| compound | space group | case | observed | method | remark | result |
|---|---|---|---|---|---|---|
| Sn₃S | Pmm2 | +3% equibiaxial strain in (001) | - | vdW-DF-cx | doubtful: the k-mesh, or the interpolation on it, may be too coarse | D(E) averaged from about 0.2 eV below to about 0.2 eV above EF 0.432 states/eV per atom; average Fermi velocity 7.299 10⁵ m/s |
| rock-salt CdS | - | -4.5% equibiaxial strain in (110) | unstrained CdS (P63mc): band gap = 2.58 eV (at 1.3 K) | HSE06 | - | calculated band-gap energy 0.8 eV |